First-principles data

Experimentally, MnBaPF (P4/nmm) has a volume of 20.75 Å³/atom (293 K, diffraction). MnBaPF (space group P4/nmm, no. 129) was studied in r²SCAN+rVV10, where its mean atomic volume equals 21.0 Å3/atom.
When GaN (P63mc) is measured, the volume is 11.52 Å³/atom (diffraction). B1 GaN was studied in DFT-PBEsol, where its mean atomic volume equals 9.4 Å3/atom.
Within rev-vdW-DF2, TaTiSi2 (space group Amm2) is found to have a mean atomic volume of 15.0 Å3/atom.
Within SevenNet-0+D3(BJ) (machine-learned potential), AuSbS$_2$ (space group Pnma, no. 62) is found to have a mean atomic volume of 23.1 Å3/atom.
Within DFT-PBEsol, Cu$_4$PtTa (space group F$\bar{4}$3m, no. 216) is found to have a mean atomic volume of 12.6 Å3/atom.
Within rVV10, As2OSeS (space group P1) is found to have a mean atomic volume of 22.0 Å3/atom.
Rh$_2$TiHfBa$_2$P$_4$ (space group C222, no. 21) was studied in PET-OMAD-S (machine-learned potential), where its mean atomic volume equals 20.6 Å3/atom.
γ-MoC ((0001) in-plane biaxial strain of +1%) was studied in TM, where its mean atomic volume equals 10.4 Å3/atom.
SnPb$_3$O$_6$ (space group R$\bar{3}$, no. 148) was studied in PET-OMat-S (machine-learned potential), where its mean atomic volume equals 15.0 Å3/atom.
Within DFT-r2SCAN, MgPtIn (space group I4mm) is found to have a mean atomic volume of 17.9 Å3/atom.
Within MACE-MPA-0 (machine-learned potential), Ga$_2$Cd$_2$AuAgTe$_6$ (space group P1, no. 1) is found to have a mean atomic volume of 33.3 Å3/atom.
Zn$_4$SSe$_2$Te (space group Pmm2, no. 25) was studied in DFT (LDA), where its mean atomic volume equals 22.3 Å3/atom.
Ga$_2$AsN (space group Cm, no. 8) was studied in DFT-HSE06, where its mean atomic volume equals 16.2 Å3/atom.
Ag$_3$NaCl$_3$Br (space group P4/mmm, no. 123) was studied in r²SCAN-L, where its mean atomic volume equals 22.3 Å3/atom.
AuVTi$_2$ (space group Ama2, no. 40) was studied in PET-OMAD-S (machine-learned potential), where its mean atomic volume equals 15.2 Å3/atom.
AgAl2AsTe2 (space group #119) was studied in DFT-PBEsol, where its mean atomic volume equals 27.5 Å3/atom.
Within PET-OMat-S (machine-learned potential), In$_2$Al$_5$As$_4$Bi$_3$ (space group R3m, no. 160) is found to have a mean atomic volume of 29.2 Å3/atom.
Within r²SCAN+SOC, MgAg$_2$GeS$_2$Te$_2$ (space group Fmm2, no. 42) is found to have a mean atomic volume of 26.8 Å3/atom.
Within r²SCAN-L, AlRhRuNb (space group I$\bar{4}$m2, no. 119) is found to have a mean atomic volume of 14.9 Å3/atom.
In experiments on ZnTa2O6 (Pbcn), the volume is 11.32 Å³/atom (diffraction). Within DFT-PBEsol, ZnTa2O6 (space group C2) is found to have a mean atomic volume of 12.3 Å3/atom.
MgCa$_4$Te$_5$ (space group Immm, no. 71) ((001) in-plane biaxial strain of -1%) was studied in DFT-PBEsol, where its mean atomic volume equals 29.7 Å3/atom.
Within r²SCAN+D3(BJ), Zn$_5$CdMgO$_7$ (space group R3m, no. 160) is found to have a mean atomic volume of 12.2 Å3/atom.
Within optB88-vdW, IrCo$_2$ (space group P$\bar{6}$m2, no. 187) (remark: not the ground state) is found to have a mean atomic volume of 12.4 Å3/atom.
Within DFT-PBEsol, AlAgZr$_2$ (space group P4/mmm, no. 123) is found to have a mean atomic volume of 18.8 Å3/atom.